DFT results

formula	space group	case	method	remark	result	expt.
ZrRu6Si6	P6/mmm	-	MACE-MPA-0 (machine-learned potential)	without LO-TO splitting	highest optical phonon frequency at Γ 382 1/cm	-
InAu3O2	Cmme	-	DFT (LDA)	doubtful: it relaxed to a cell whose proportions differ from the given one's by over 8%	computed band gap 0.00 eV	-
Cs2Au2I3Cl3	Fmm2	-	PET-MAD-S 1.6+D3(BJ) (machine-learned potential)	-	volume per atom 35.1 Å3/atom	-
ZrCrN2	P-3m1	-	DFT-PBE	not the ground state	volume per atom 10.8 Å3/atom	-
GeSn7	P-43m	-0.8% uniaxial strain along [110]	DFT-PBEsol	-	volume per atom 33.0 Å3/atom	-
BaSrHf2O6	Fm-3m	-	DFT-PBE	doubtful: the cell's symmetry or starting geometry may have kept it from a lower structure	m_e* 0.47 m₀	-
SnGe2Te3	P-3m1	ε_biax = -1% in the (0001) plane	DFT-PBE	-	energy difference ΔE with respect to the unstrained lattice 1.529 meV per atom; mean in-plane stress σ_∥ (positive = tensile) -0.846 GPa	-
ruthenium aluminide	P-6m2	-	SevenNet-l3i5 (machine-learned potential)	-	volume per atom 14.3 Å3/atom	RuAl (Pm-3m): volume = 13.39 Å³/atom (diffraction)
SnGeSi2O8	Pmmm	-	DFT-PBE	-	maximum first-shell bond length around silicon 1.970 Å	-
lithium metaarsenate	R-3c	ε_biax = +1% in the (0001) plane	DFT-PBEsol	-	a-axis length 5.167 Å; c lattice constant 14.53 Å; crystal density 3.853 g/cm3; nearest-neighbor distance averaged over all atoms 1.759 Å; minimum first-shell distance around Li 2.128 Å; maximum first-shell bond length around lithium 2.128 Å	unstrained LiAsO3 (C2/c): density = 3.66 g/cm³ (single crystal, pycnometry)
Pb3Sn2TiO9	Pm	-	DFT-HSE06	-	computed minimum direct energy gap 3.358 eV	-
Fe2PtNi	P2/m	-	DFT-PBE	-	near-Fermi-level density of states (DOS, window half-width ≈ 0.2 eV) 0.882 states/eV per atom; avg. Fermi velocity v_F 3.109 10⁵ m/s; spin polarization around the Fermi energy -57.91 %; largest local magnetic moment (spin contribution) 2.845 μB	-